First-principles data

| Crystal | Symmetry | System | Method | Remark | Result | measured |
|---|---|---|---|---|---|---|
| AlNNb₃ | Cmcm | in the unit cell of Nb₃GaN | r²SCAN+SOC | - | electronic density of states near the Fermi level (within about 0.2 eV) 0.503 states/eV per atom | - |
| AgBaCrTe₃ | P2₁/m | ferromagnetic | GGA-PBEsol | - | atomic volume 27.5 Å³/atom | - |
| Fe₂MnPt | Fm3̄m | - | PBEsol+DMFT | - | largest persistent d-electron local moment in the paramagnet 3.456 μB; maximum equal-time d-shell moment 3.647 μB | - |
| C₇H₄Cl₂O | P2₁ | biaxial ε∥ = -1.5%, (001) plane | rVV10 | - | atomic volume 12.0 Å³/atom | unstrained C7H4Cl2O (P21): volume 12.56 Å³/atom (120 K, diffraction) |
| P₄Sn₃ | P4̄3m | - | HSE | - | theoretical band gap Eg 1.52 eV | - |
| TaNi | Pm-3m | - | HSE | doubtful: a missing or small moment may come from starting with too little spin, or none | formation enthalpy 0.02 eV/atom | - |
| Al₅CoCu₄ | C2/m | - | r²SCAN | - | bulk modulus 135 GPa | - |
| Ge₂LaMo₂O₁₆Y₃ | C2 | biaxial ε∥ = +1.5%, (010) plane | r²SCAN | doubtful | hole eff. mass (directional harmonic avg.) 4.509 m₀ | - |